Simulation summary

Compound	Space group	System	Method	Remark	Result	experiment
2H-gallium antimonide	-	uniaxial strain ε = -1.5% along [11-20]	DFT (LDA)	-	lowest optical phonon frequency at Γ (imaginary shown as negative) 34.69 cm⁻¹	-
trigonal tellurium	-	external pressure of 6 GPa	DFT (LDA)	without LO-TO splitting	top zone-centre optical mode 130 cm⁻¹	Te (P3121) at ambient pressure: highest zone-centre phonon 141.2 cm⁻¹ (powder, Raman)
orthorhombic Ba2TiSnO6	No. 25	+1% (010) biaxial strain, out-of-plane dimension fixed	DFT (PBEsol)	-	elastic strain energy 2.376 meV/atom; mean in-plane stress σ∥ (positive = tensile) 3.107 GPa	-
trigonal Ag3AuI4	No. 156	-1% (0001) biaxial strain	GFN1-xTB (tight binding)	doubtful: it relaxed to a cell whose proportions differ from the given one's by over 8%	mean in-plane stress σ∥ (positive = tensile) -0.672 GPa	-
tetragonal MgZnO2	No. 123	+0.75% (001) biaxial strain	DFT (LDA)	-	average volume per atom 9 A^3/atom	-
monoclinic Ag3Cu3Al2	No. 6	in the unit cell of Ag3Cu3Sn2	DFT (PBEsol)	-	DOS near EF (about ±0.2 eV) 0.331 states/eV per atom	-
orthorhombic CoPd3Ni2	No. 38	+3% (001) biaxial strain	DFT (PBEsol)	-	average volume per atom 13 A^3/atom	-
alpha-cesium antimony chloride	No. 150	external pressure of 2 GPa	DFT (PBEsol)	-	(V − V0)/V0 -10.61 %	-